Computed values

epsilon-nickel nitride | r2SCAN | ΔH_f 0.0 eV per atom
antimony in iridium at +0.5 GPa and 700 °C | VASP (PBE) (remark: positive pressure is hydrostatic tension) | solute-vacancy binding energy E_b 0.486 eV | solute relaxation volume (ΔV_rel) 5.28 Å3 | frequency prefactor 2.13 THz | log₁₀ D_solute (cm²/s) -18.36
Ga-doped (10^20.48 cm⁻³) GeSi with x_Si = 10% and a growth temperature of 425 °C | VASP (PBEsol with hybrid band edges) | log₁₀ of the valence-band hole concentration in cm⁻³ 20.48 | acceptor level E_A 0.0117 eV
dihafnium selenide (Hf2Se) (P63/mmc) | r2SCAN | mass density 11.56 g/cm3 | formation energy with respect to competing phases -43 meV per atom | cohesive energy of the solid 6.02 eV per atom | density of states at the Fermi energy 0.35 per eV per atom
C-face 3C-SiC(111) terminated with 2/3 ML NC and 1/3 ML As under −3% strain | HSE06 | IE 10.0 eV | electron affinity χ 8.00 eV
Ga3InAs2Sb2 under −2% strain | VASP (HSE06, coarse mesh) | log10 of the direct eeh Auger coefficient -27.49 cm⁶/s | log10 of the direct hole Auger coefficient C_p -26.43 cm⁶/s | height of the lowest X or L valley 0.173 eV
pyrite platinum diphosphide | HSE06+D3 | computed min. direct gap 2.31 eV | mass density 9.55 g/cm3 | formation energy with respect to competing phases -404 meV per atom; vs measured: density = 9.25 g/cm³ (pyrite)
Li3AgCl4 (Cm) | DD-RSH-CAM with spin-orbit coupling | computed smallest vertical gap relative to the band gap E_g, both from DD-RSH-CAM 0.00 eV
Sr3AlO4F (I4/mcm) | r2SCAN | net spin moment 0.0 Bohr magnetons per atom
anti-CdCl2-type caesium oxide (R-3m) | r2SCAN+rVV10 | mass density 4.89 g/cm3 | formation energy with respect to competing phases -151 meV per atom | cohesive energy of the solid 2.66 eV per atom; vs measured: density = 4.65 g/cm³ (hexagonal, 298 K), cohesive energy = 173 kcal/mol (atomization energy per formula unit)
Cd2SCl2 (P-3m1) | r2SCAN+rVV10 | ΔH_f -1.2 eV per atom
HoScBr2Cl4(1 1 0) surface (F222) | r2SCAN+rVV10 | CO adsorption energy E_ads from the exchange-correlation functional used in this trial -0.71 eV
LiMgPO4 (Cmcm) | r2SCAN | volume 10 Å³/atom; vs measured: LiMgPO4 (Pnma): volume = 10.05 Å³/atom (diffraction)
Na2Bi3Te6 (R-3m) | r2SCAN | net spin moment 0.0 Bohr magnetons per atom
reidite (ZrSiO4) (I41/a) | r2SCAN | volume 10 Å³/atom; vs measured: volume = 9.81 Å³/atom (diffraction)
Y3S7 (Im-3m) | r2SCAN | net spin moment 0.1 Bohr magnetons per atom
NaBa3SbO6 (R-3c) | LDA | mass density 6.26 g/cm3
ThCu2P2(01-12) surface (P-3m1) | r2SCAN | specific surface energy 0.8 J m-2
TaV2B6 (P6/mmm) | r2SCAN | net spin moment 0.0 Bohr magnetons per atom
Ca3AsN (Pm-3m) | r2SCAN+rVV10 | mass density 3.30 g/cm3 | cohesive energy of the solid 4.22 eV per atom
TiN gate on the HfO2/SiO2 dielectric bilayer (2.75 nm/0.4 nm) with 3 O-plane and 4 contact-plane sites unoccupied and a cap plane containing 1 aluminum and 1 scandium atoms | PBEsol | separation work 8.33 J m-2
(HF)(H2S)(HOCl) | B3LYP-D3(BJ) | largest increase in H–F bond length 2.92 pm
KBa2Pt (P3m1), (0001) surface | r2SCAN+rVV10 | specific surface energy 0.2 J m-2
4H-SiC:Al,Ge ([Al] = 10^20.4 cm⁻³, [Ge] = 10^20.5 cm⁻³, growth temperature 1750 °C, anion share 0.8) | VASP (PBEsol with hybrid band edges) (remark: in holes, at the solubility limit) | log10 of the maximum achievable doping in cm⁻³ 17.64